compound & symmetry & system & theory & theoretical band gap [eV] & observed \\
\hline
MnNi$_{2}$Cl$_{6}$ & C2/m & two-dimensional crystal, 1 layer thick & vdW-DF-cx & 0.58 & - \\
Ga3PAsSb & P3m1 & (11-20) surface, 4.1 Å film & DFT-PBEsol & 1.43 & - \\
Al$_{2}$SeS & R3m & two-dimensional crystal, 1 layer thick & PBE+D3 & 2.05 & - \\
scheelite-type lead tungstate & I4$_{1}$/a & - & HSE06@PBE & 4.74 & band gap 3.9 eV (scheelite) \\
Si$_{2}$GeO$_{6}$ & C222 & - & DFT (r2SCAN) & 5.42 & - \\
Mg3CdH2F6 & C2/m & - & HSE06@PBE & 6.54 & - \\
Ge$_{3}$Sn$_{3}$Si$_{2}$ & Cm & - & DFT-PBEsol & 0.00 & - \\
2H ε-gallium selenide & - & two-dimensional crystal, 4 ML & HSE06@PBE & 1.80 & GaSe (P-6m2): optical gap 2.4 eV (film, 2 layers, photoluminescence) \\